formula & space group & system & method & volume [Å³/atom] & experiment \\
\hline
CsRbK2BeAs2 & R3m & - & DFT-HSE06 & 38 & - \\
Cs2K2H3Br & Pmmm & - & DFT-PBEsol & 32 & - \\
TiS2 & P42/mnm & - & DFT-PBEsol & 19 & TiS2 (C2/m): volume = 39.12 Å³/atom (diffraction) \\
Co2CuAl & Fm-3m & - & MACE-MPA-0 (machine-learned potential) & 12 & - \\
TiPtGe & P-62m & - & DFT-r2SCAN & 16 & - \\
InCl & P63/mmc & - & WC & 38 & InCl (P213): volume = 29.56 Å³/atom (diffraction) \\
Heusler ZrPd2In & - & - & DFT-r2SCAN & 18 & - \\
CaO2 & Immm & - & PET-OMat-S (machine-learned potential) & 13 & - \\
YHfNi4Ga2 & P-6m2 & - & DFT-HSE06 & 15 & - \\
ordered GeS0.5Te0.5 & R-3m & - & PET-OMAD-S (machine-learned potential) & 22 & - \\
Zr4AgGa & I422 & - & MACE-MPA-0 (machine-learned potential) & 21 & - \\
Ta4Nb2Mo3W3 & I4/mmm & - & PET-OMat-S (machine-learned potential) & 17 & - \\
ScAlCO & P63mc & [1-100] axis strained uniaxially by +0.8% & DFT-r2SCAN & 12 & unstrained ScAlCO (R-3m): volume = 11.55 Å³/atom (293 K, diffraction) \\
ordered CaS0.75Se0.25 & P4/mmm & external pressure of 1.5 GPa & DFT-PBEsol & 23 & - \\
Hf3SnO8 & Immm & - & DFT-PBEsol & 12 & - \\
LaLuZrGa2 & I-4m2 & external pressure of 8 GPa & AM05 & 22 & - \\